Calculated properties

Task: estimate the PBEsol0 result for a freestanding sheet of CdCl2-type cobalt dichloride (4L).
Answer: ionization potential 8.62 eV

Q: What does r2SCAN+rVV10 give for a freestanding sheet of gamma-gallium(II) selenide (R3m, rhombohedral) (2L)?
A: The ionization potential is 5.74 eV.
Experimentally, GaSe (P-6m2) has an ionisation energy of 5.4 eV (ultraviolet photoemission in ultrahigh vacuum).